We ran r²SCAN on TaCo4Au (space group F-43m, #216) (remark: doubtful) and found that its V/N is 13 Å3/atom.

We ran r²SCAN on Nb3Mo7 (space group C2/m, #12) and found that its a-axis length is 13.53 Å, its lattice parameter b is 4.510 Å, its unit-cell parameter c is 5.551 Å, its D_calc is 9.693 g/cc, its mean distance to the closest neighbouring atom is 2.749 Å and its ∠(a, c) of the conventional cell is 105.9 deg.

We ran GGA-PBEsol on SrIn2 (space group P6/mmm, #191) (remark: doubtful) and found that its density of states within about 0.2 eV of the Fermi energy is 0.486 states/eV per atom.

When ZrSn2S4Se2 (space group C2/m, #12) is calculated with B1WC, the calculated bandgap energy is 1.2 eV.

When ordered Sn0.2Ge0.8Te (space group Cm, #8) (ε_[100] = +2%, uniaxial) is calculated with PBE0@PBE, the calculated bandgap energy is 1.1 eV.

When NaLaTi2O6 (space group P4/mmm) (-1.6% uniaxial strain along [110]) is calculated with r²SCAN, the V/N is 12 Å3/atom.

We ran PBEsol+DMFT on Pd3Au (space group Cmmm) and found that its largest paramagnetic-state d-shell local moment at long times is 0.119 Bohr magnetons, its largest equal-time local magnetic moment of any d shell is 0.701 Bohr magnetons and its quasiparticle mass renormalization is 1.203.

When ordered Sn0.5Ge0.5S0.5Te0.5 (space group Pm, #6) (ε_[010] = +1.5%, uniaxial) is calculated with GGA-PBEsol, the hole effective mass (harmonic mean over directions) is 0.242 m_0.

When Cs2MgPb (space group Cmcm, #63) is calculated with r²SCAN, the bulk modulus B0 is 11 GPa.

When Mo4Au3O12 (space group Im-3, #204) is calculated with rSCAN, the density of states within about 0.4 eV of the Fermi energy is 0.288 states/eV per atom.

When Ni3In (space group P63/mmc, #194) (under 16 GPa pressure) is calculated with r²SCAN, the density of states within about 0.2 eV of the Fermi energy is 0.806 states/eV per atom, the degree of spin polarisation around EF is -64.20 % and the largest local spin magnetic moment μ_spin is 0.302 Bohr magnetons.

When Bi2WO6 (space group C2/m, #12) (ε_[010] = -4.5%, uniaxial) is calculated with PET-OMat-S+D3(BJ) (machine-learned potential), the V/N is 14 Å3/atom. Experimentally, unstrained Bi2WO6 (C2/m) has a volume of 14.40 Å³/atom (diffraction).

When LaZrSbO6 (space group P312) is calculated with PBEsol+SOC, the effective mass of electrons is 0.57 m_0.

We ran MS2 on SiC (space group P-4m2, #115) (+1% biaxial strain parallel to (001)) and found that its density of states within about 0.2 eV of the Fermi energy is 0.259 states/eV per atom, its strain energy per atom is 1.630 meV/atom and its mean in-plane stress (negative in compression) is 2.385 GPa.

We ran vdW-DF-cx on MgZn2Cl6 (space group C2/m) and found that its effective mass of electrons is 0.45 m_0.

When ordered In2Se0.5S0.5 (space group R-3m, #166) (under 1 GPa pressure) is calculated with r²SCAN, the density of states within about 0.4 eV of the Fermi energy is 0.319 states/eV per atom.

When CaTaO2 (space group C2/m, #12) is calculated with r²SCAN, the V/N is 12 Å3/atom.

When C16H11ClO (space group P1, #1) (uniaxially strained by +2.25% along [010], zero transverse strain) is calculated with r2SCAN+D3(BJ), the hole effective mass (harmonic mean over directions) is 2.883 m_0, the strain energy per atom is 0.278 meV/atom and the uniaxial tensile stress (negative in compression) is 0.397 GPa.

We ran MACE-MPA-0 (machine-learned potential) on Al2Cu (space group I41/amd, #141) and found that its V/N is 15 Å3/atom. In experiments on Al2Cu (I4/mcm), the volume is 14.96 Å³/atom (diffraction).

We ran r2SCAN-L on Fe2Pd6Au (space group Fmmm) (spins ferromagnetic) (remark: doubtful: it includes the strain energy of another functional's geometry) and found that its formation energy is -0.1 eV/atom.

When NiRhPdGa (space group F-43m) (-2% biaxial strain in the (001) plane) is calculated with PBEsol+DMFT, the calculated bandgap energy is 0.0 eV.

When PbSrPBr (space group R3m, #160) is calculated with r²SCAN, the calculated Eg^dir is 1.712 eV.

We ran r²SCAN on BaGe3Te4 (space group Pm) (+1.5% biaxial strain in the (100) plane, other dimensions held) and found that its mean distance to the closest neighbouring atom is 2.835 Å, its shortest center-to-vertex distance in the Ba coordination polyhedron is 3.430 Å and its distance from Ba to its farthest first-shell neighbor is 3.747 Å.

We ran optB86b-vdW on Mo3Ru3Ga2 (space group R3m) (+1% biaxial strain in the (0001) plane) and found that its density of states within about 0.2 eV of the Fermi energy is 0.490 states/eV per atom.

When Cu4In3Sn3 (space group P3m1, #156) (lattice fixed to that of Au4In3Sn3) is calculated with DFT-LDA (remark: doubtful), the density of states within about 0.2 eV of the Fermi energy is 0.389 states/eV per atom.

When Cu2CdSnSe4 (space group Pmm2, #25) is calculated with PET-OMat-S (machine-learned potential), the lowest optical phonon frequency at Γ (imaginary shown as negative) is 39.01 cm-1.

We ran HSE on KInP2S7 (space group C2) (remark: doubtful) and found that its hole effective mass (harmonic mean over directions) is 1.151 m_0.

We ran rMS-RPBEl on K2SI3Br3 (space group Fmm2, #42) (+0.8% biaxial strain parallel to (001)) (remark: doubtful) and found that its hole effective mass (harmonic mean over directions) is 0.885 m_0.

We ran r²SCAN on OsTlBr6 (space group R-3m, #166) (lattice fixed to that of OsTlCl6) and found that its magnetic moment per atom is 0.0 μ_B/atom.

We ran mBEEF on HgBe3S3Se (space group Pmm2, #25) and found that its formation energy is -0.8 eV/atom.

We ran r²SCAN on Ba2ScBiPb2O9 (space group Cmmm, #65) and found that its a-axis length is 5.935 Å, its lattice parameter b is 17.91 Å, its unit-cell parameter c is 4.238 Å, its D_calc is 8.015 g/cc and its mean distance to the closest neighbouring atom is 2.220 Å.

When Zn3Al2S5Se (space group R3) (+1% biaxial strain in the (0001) plane) is calculated with HSE, the strong-absorption onset (α = 10 μm⁻¹) is 4.628 eV, the 589 nm reflectivity is 15.10 %, the refractive index n (λ = 589 nm) is 2.271, the extinction coefficient k at 589 nm is 0.000, the refractive index n (λ = 193 nm) is 2.990 and the extinction coefficient k at 193 nm is 1.446.